Simulation summary

formula	space group	experimental value	theory	theoretical band gap [eV]
In4Li12Na4GeTe12	I23	-	HSE	1.9
MgSi2B6	R3m	-	GW (G₀W₀@r2SCAN)	3.1
Rb7Hf2Re3O24B4	P3	-	HSE	1.2
Ba2MgB6O12	R-3	optical gap = 6.97 eV (single crystal, UV transmission cut-off)	HSE	7.1
alpha-GeSe	Pnma	band gap = 1.08 eV (indirect)	HSE	1.4
VRb2CsTe4	Pnma	-	HSE	1.6
KBa2SrPOTe	Imm2	-	r2SCAN+rVV10	1.7
SnAg2BaSe4	I222	band gap = 1.42 eV (orthorhombic)	HSE	1.0
Bi3As5O12	P1	-	DD-RSH-CAM with spin-orbit coupling	4.4
PdAu2Si2Se6	Pbam	-	HSE	2.1
Si2S	P63/mmc	-	HSE06+D3	0.1
Al5Mn6Si6	Pmm2	-	HSE	0.0
Bi2Mg3	P42/nmc	Bi2Mg3 (amorphous): optical gap = 0.42 eV (film, annealed at 200 K, 40.4 at.% Bi, optical absorption)	HSE	0.8
Hf3Ga4Ge2O16	C2/m	-	HSE	4.5
GaInZn2As2S2	Pm	-	HSE	1.3
WY2O6	P321	-	HSE	4.8
SnHgNaRbTe4	I-4	-	DD-RSH-CAM with spin-orbit coupling	1.8
Ag2Ti2VO10P	P21	-	HSE	3.1
Ac2O3	Pnma	-	HSE	3.9
Rh3YO6	C2/m	-	HSE	3.3
HfW2O8	Pma2	-	HSE	1.8
ordered In0.75Al0.25P	P-43m	In0.75Al0.25P (alloy, P63mc): band gap = 2.05 eV (nanostructure, 300 K, cathodoluminescence)	r²SCAN	1.7
AlSiS3	P-1	-	HSE06+D3	3.5
AlZnAuLi3As3	C2221	-	HSE	1.1
FeTcTi2	Fm-3m	-	r²SCAN	0.0
ordered ZnSb1.5As0.5	P41	-	HSE	1.1
ScAgTe2	C2/m	-	HSE	1.0
Hg3S2O7	C2/c	-	rev-vdW-DF2	2.1
Ti6ON	P-31c	-	r²SCAN	0.0
ScAlTiO5	Amm2	-	HSE	4.7
Cu2BaO4	Cmmm	-	HSE06+D3	2.7
SnPTe3	R-3	-	r²SCAN	0.8